Simulation summary

## HfAg3NaS4 (space group P-43m, #215)
MACE-MPA-0 (machine-learned potential) results
bulk modulus: 32 GPa

## cesium hexafluororhenate(IV) (space group P-3m1, #164), +1.5% (0001) biaxial strain
OFR2 results
net magnetic moment: 0.33 μB/atom

## NbTlBa2O6 (space group Fm-3m, #225)
MACE-MPA-0 (machine-learned potential) results
formation energy: -2.45 eV/atom

## V2MgO4 (space group I4_1/amd, #141), at p = 5 GPa
DFT (PBEsol) results
volume: 10.1 Å³/atom
measured: V2MgO4 (Fd-3m) at ambient pressure: volume 10.66 Å³/atom (diffraction)

## Pb3SnS4 (space group C2/c), -1.5% uniaxial strain along [001]
r2SCAN meta-GGA results
energy relative to the unstrained cell: 1.237 meV/atom
uniaxial stress, positive in tension: -0.982 GPa

## C18H14N2S4 (space group P2_1/c, #14), +1% (100) biaxial strain
r²SCAN+D3(BJ) results
longest distance from S to its first shell of neighbours: 1.743 Å

## Ni2PdCo3 (space group P3m1, #156)
MACE-MPA-0 (machine-learned potential) results
bulk modulus: 197 GPa

## Ni2Pd2TiHf2Sb4 (space group Pm, #6), at p = 16 GPa
HSE06 hybrid DFT results
computed band gap: 0.00 eV

## RhPd4Zn5 (space group P4/mmm), +3% uniaxial strain along [001]
r2SCAN meta-GGA results
lattice constant a: 3.017 Å
lattice constant c: 15.29 Å
density: 10.21 g/cm³
mean distance to the nearest neighbour: 2.611 Å
shortest distance from Rh to its first shell of neighbours: 2.583 Å
longest distance from Rh to its first shell of neighbours: 2.583 Å

## In3NAsSb (space group Cm, #8), 67% unlike-species pairs, Cm ordering
r2SCAN meta-GGA results
density of states within about 0.4 eV of the Fermi level: 0.163 states/eV per atom
energy relative to the Cm order with 33% unlike pairs: -69.75 meV/atom

## Al5GaP5As (space group Pmm2)
HSE12s results
computed smallest direct gap: 2.154 eV
hole mass (harmonic mean over directions): 0.324 m_e

## Zr4Pt4CN (space group C2/m, #12), keeping the Hf4Zr4CN lattice
HSE06 hybrid DFT results
density of states within about 0.2 eV of the Fermi level: 0.508 states/eV per atom

## MnNa2TeO6 (space group R3, #146), ferromagnetic configuration
r2SCAN meta-GGA results
hole mass (harmonic mean over directions): 4.988 m_e
largest spin moment on one atom: 2.829 μB

## CO2 (space group Fm-3m)
HISS results
density of states within about 0.4 eV of the Fermi level: 0.371 states/eV per atom

## Al2PtNiCo3Ti3 (space group Cm, #8), -3.6% uniaxial strain parallel to [010]
DFT (PBEsol) results
volume: 12.7 Å³/atom

## Ni2Ca2O5 (space group P4/mmm, #123), +3.6% (110) biaxial strain
HSEsol results
energy relative to the unstrained cell: 26.98 meV/atom
mean in-plane stress, positive in tension: 10.81 GPa

## AuNi2Zr5 (space group P-4m2, #115)
SevenNet-0 (machine-learned potential) results
shear modulus (Hill average): 22.81 GPa
Young's modulus (Hill average): 64.03 GPa
elastic constant C11: 148.0 GPa
elastic constant C12: 78.35 GPa
elastic constant C13: 88.16 GPa
elastic constant C33: 212.6 GPa

## CsO2Cl (space group Cmcm, #63)
r2SCAN meta-GGA results
hole mass (harmonic mean over directions): 2.112 m_e

## CdCu7 (space group Fm-3m, #225), at p = 10 GPa
r2SCAN meta-GGA results
volume: 11.8 Å³/atom

## Zn2YAl (space group Fm-3m, #225)
HSE06 hybrid DFT results
formation energy: -0.32 eV/atom

## Mg3SnSi2O8 (space group C2/m), -2% biaxial strain in the (100) plane
HSE06 hybrid DFT results
lattice constant a: 12.15 Å
lattice constant b: 5.710 Å
lattice constant c: 4.853 Å
density: 3.724 g/cm³
mean distance to the nearest neighbour: 1.768 Å
shortest distance from O to its first shell of neighbours: 1.619 Å

## GaAl2YN4 (space group Cmmm, #65)
HSE06 hybrid DFT results
mean electron effective mass: 0.32 m_e

## CdHg3S4 (space group R3m), +2.4% uniaxial strain along [1-100]
r2SCAN meta-GGA results
volume: 26.1 Å³/atom

## TiCo2Ge (space group P42/mmc)
SOGGA results
remark: doubtful: it includes the strain energy of another functional's geometry
energy relative to the Fm-3m order: 189.1 meV/atom

## SrAs (space group C2/m, #12)
HSE06 hybrid DFT results
remark: doubtful: it includes the strain energy of another functional's geometry
formation energy: -0.99 eV/atom

## SrBaP2F10 (space group Imm2, #44), keeping the BaSrB2F10 lattice
r2SCAN meta-GGA results
hole mass (harmonic mean over directions): 1.924 m_e

## AlAuV4Si2 (space group P-6m2, #187)
DFT (PBEsol) results
density of states within about 0.2 eV of the Fermi level: 0.779 states/eV per atom
shear modulus (Hill average): 42.08 GPa
Young's modulus (Hill average): 114.6 GPa
elastic constant C11: 157.2 GPa
elastic constant C12: 117.0 GPa
elastic constant C13: 125.9 GPa

## NiRu7W2 (space group P3m1, #156)
r2SCAN meta-GGA results
density of states within about 0.2 eV of the Fermi level: 0.876 states/eV per atom

## Hg3MgS4 (space group R3m, #160), +1.6% (0001) biaxial strain
r2SCAN meta-GGA results
computed band gap: 0.31 eV

## CuCNO (space group P6_3mc, #186)
DFT (PBEsol) results
lowest optical phonon at the zone centre (negative if imaginary): -86.02 cm⁻¹
mean electronic relative permittivity: 4.267
onset of strong absorption (10 per μm): 3.048 eV
reflectance at 589 nm: 16.51 %
refractive index at 589 nm: 2.369
extinction coefficient at 589 nm: 0.017

## RuCr8 (space group I4/mmm, #139), +3% (001) biaxial strain
MACE-MPA-0 (machine-learned potential) results
volume: 12.6 Å³/atom

## InBa2SbO6 (space group P4/mmm, #123)
MACE-MPA-0 (machine-learned potential) results
formation energy: -2.22 eV/atom